First-principles data

Compound	Symmetry	System	experiment	Functional	Calculated band-gap energy [eV]
matlockite-type SrFBr	P4/nmm	(100) surface, 6.3 Å film	-	PBE	3.85
Lu2Si2O7	C2/m	-	optical gap 7.15 eV (10 K, exciton peak in synchrotron VUV luminescence excitation)	PBEsol	4.61
ordered W0.5Mo0.5S2	Pmmn	2D sheet, 1 layer thick	W0.5Mo0.5S2 (alloy, P63/mmc): optical gap 1.87 eV (1 layer, reflectance contrast at room temperature)	r2SCAN+D3(BJ)	1.85
ordered Hf0.5Zr0.5O2	I4_1/a	-	-	HSE06	5.93
ordered W0.75Mo0.25STe0.5Se0.5	Pm	-	-	LDA	0.65
Cd2PI	R3m	-	-	LDA	0.00
Tl	P63/mmc	(0001) surface, 5.6 Å film	bulk Tl (P63/mmc): band gap 0 eV (a metal, no gap)	PBEsol	0.00
Al2NP	P3m1	(11-20) surface, 6.9 Å film	-	vdW-DF-C09	1.59